Calculated properties

Compound  Space group  Case  experiment  Functional  Remark  Result
Tl2PbI4  C2/m, no. 12  -  -  HSE06 hybrid DFT  -  atomic volume 45.1 Å3/atom
In5AlP4As2  P3m1, no. 156  -  -  DFT (PBEsol)  -  G_VRH 29.35 GPa; aggregate Young's modulus Y (VRH) 75.48 GPa; elastic modulus C11 99.67 GPa; elastic modulus C12 39.26 GPa; elastic modulus C13 29.40 GPa; elastic modulus C33 135.1 GPa
Ta2Ti2Ru  I4/mmm, no. 139  -  -  BLYP  -  E_form -0.18 eV per atom
Fr2NaBiH2F4  I4/mmm, no. 139  -  -  HSE06 hybrid DFT  without LO-TO splitting  highest-frequency Γ mode without LO–TO splitting 1174 cm^-1
Cs4AuBr3  Cmmm, no. 65  -  -  PET-OMAD-S (machine-learned potential)  -  E_form -1.44 eV per atom
GaAl4N5  I-4, no. 82  -  -  HISS  -  Debye temperature (elastic) 886.8 K
Pd2AgZn  Fm-3m, no. 225  -  -  r²SCAN+rVV10  -  E_form -0.32 eV per atom
Ta2Ir  I4/mmm  -  -  HSE06 hybrid DFT  -  lowest zone-centre optic mode frequency (negative when imaginary) 106.8 cm^-1
NbSiAs  P4/nmm, no. 129  -1% equibiaxial strain in (110)  unstrained NbSiAs (P4/nmm): volume 16.04 Å³/atom (diffraction)  HSE06 hybrid DFT  -  atomic volume 15.7 Å3/atom
LiY2Ag  P4/mmm, no. 123  -  -  LDA+SOC  -  density of states within about 0.2 eV of the Fermi energy 0.924 states/eV per atom; mean Fermi velocity ⟨v_F⟩ 3.121 10⁵ m/s
MgCd3O4  P-43m  -  -  HSE06 hybrid DFT  -  calculated E_g^dir 1.826 eV
Ru2AlSi2  P-3m1, no. 164  lattice fixed to that of Co2AlSi2  -  r2SCAN meta-GGA  -  mean nearest-neighbour (NN) spacing 2.245 Å; average Ru-site bond length (11 nearest neighbors) 2.460 Å